{"compound": "TiBaO3", "space_group": "Amm2", "method": "MACE-MPA-0+D3(BJ) (machine-learned potential)", "relative energy E_rel (reference: Pm-3m structure) [meV/atom]": -6.14}
{"compound": "ScAuTe2", "space_group": "R3m", "method": "PET-OMat-S (machine-learned potential)", "formation energy from the elements [eV/atom]": -0.6}
{"compound": "TiHfSrBaO6", "space_group": "P4/nmm", "method": "PBE", "remark": "doubtful", "hole eff. mass (directional harmonic avg.) [mₑ]": 1.336}
{"compound": "ordered Hf0.75Zr0.25O2", "space_group": "Amm2", "system": "-0.5% uniaxial strain along [001]", "method": "PBE", "calculated direct band gap [eV]": 4.462}
{"compound": "Cs2AuInI6", "space_group": "P4/mmm", "method": "PET-OMAD-S (machine-learned potential)", "B_0 [GPa]": 24}
{"compound": "ordered Si2.5Ge0.5C2", "space_group": "R3m", "method": "rev-vdW-DF2", "volume per atom [Å3/atom]": 13}
{"compound": "Hf2SnSrO6", "space_group": "P4/mmm", "system": "at 6 GPa", "method": "LAK", "calculated band gap [eV]": 3.7}
{"compound": "SnO2", "system": "sheet, +2% uniaxial strain in its plane, at right angles to a shortest lattice vector, other dimensions held", "method": "PBE", "energy relative to the unstrained structure [meV/atom]": 4.423, "2D uniaxial stress σ (positive in tension) [N/m]": 2.477}
{"compound": "tetragonal TiPbO3", "space_group": "P4mm", "system": "+0.8% biaxial strain in the (001) plane", "method": "PBEsol", "energy relative to the unstrained structure [meV/atom]": 0.866, "mean in-plane stress σ_∥ (positive = tensile) [GPa]": 1.314}
{"compound": "hexagonal La2O3", "method": "TPSS", "remark": "doubtful", "effective mass of electrons [mₑ]": 1.31}
{"compound": "Sn2SSe3", "space_group": "P-3m1", "system": "-2% uniaxial strain along [1-100]", "method": "PBE+D3(BJ)", "mean transverse normal strain [%]": 0.633}
{"compound": "ordered Ta0.4Nb0.6N", "space_group": "P-6m2", "method": "rSCAN", "electronic density of states near the Fermi level (within about 0.2 eV) [states/eV per atom]": 0.050}
{"compound": "Sn2SeTe", "space_group": "P4/mmm", "system": "at 1.5 GPa", "method": "r2SCAN", "length of lattice vector a [Å]": 4.347, "unit cell dimension c [Å]": 6.148, "density [g cm⁻³]": 6.345, "average nearest-neighbour interatomic distance [Å]": 3.074, "⟨d⟩ from the Sn site to its 6 NNs [Å]": 3.074}
{"compound": "Mg3Be3Zn2S8", "space_group": "C2/m", "method": "MACE-MPA-0+D3(BJ) (machine-learned potential)", "remark": "without LO-TO splitting", "ω_max(Γ) [cm^-1]": 679}
{"compound": "TlZnLuC2", "space_group": "P-4m2", "method": "PBE", "remark": "doubtful", "electronic density of states near the Fermi level (within about 0.2 eV) [states/eV per atom]": 0.297}
{"compound": "Pt2TiS2Se4", "system": "ultrathin sheet, -1% uniaxial strain along a shortest lattice vector", "method": "GFN1-xTB (tight binding)", "calculated band gap [eV]": 0.4}
{"compound": "beta-Co", "experiment": "volume 11.13 Å³/atom (291 K, diffraction)", "method": "LDA", "remark": "doubtful", "volume per atom [Å3/atom]": 10}
{"compound": "Mo4S6SeTe", "space_group": "Pm", "method": "HSE06@PBE", "calculated band gap [eV]": 1.0}
{"compound": "Ir5Gd2Tb6C12", "space_group": "C2/m", "method": "PBE+U", "formation energy from the elements [eV/atom]": -0.4}
{"compound": "ZrTi2Cr2N5", "space_group": "R3m", "method": "PBE", "total magnetic moment per atom [Bohr magnetons per atom]": 0.4}
{"compound": "Bi2O2Se", "space_group": "I4/mmm", "method": "HSE06@PBE", "calculated band gap [eV]": 1.2}
{"compound": "TaMgO3", "space_group": "Pm-3m", "method": "vdW-DF", "remark": "without LO-TO splitting", "ω_max(Γ) [cm^-1]": 615}
{"compound": "Cs2SiP2", "space_group": "Ibam", "system": "-1.5% uniaxial strain along [010]", "method": "HSE06@PBE", "calculated direct band gap [eV]": 2.325}
{"compound": "cubic BaF2", "space_group": "Fm-3m", "experiment": "volume 19.86 Å³/atom (diffraction)", "method": "PBE", "volume per atom [Å3/atom]": 21}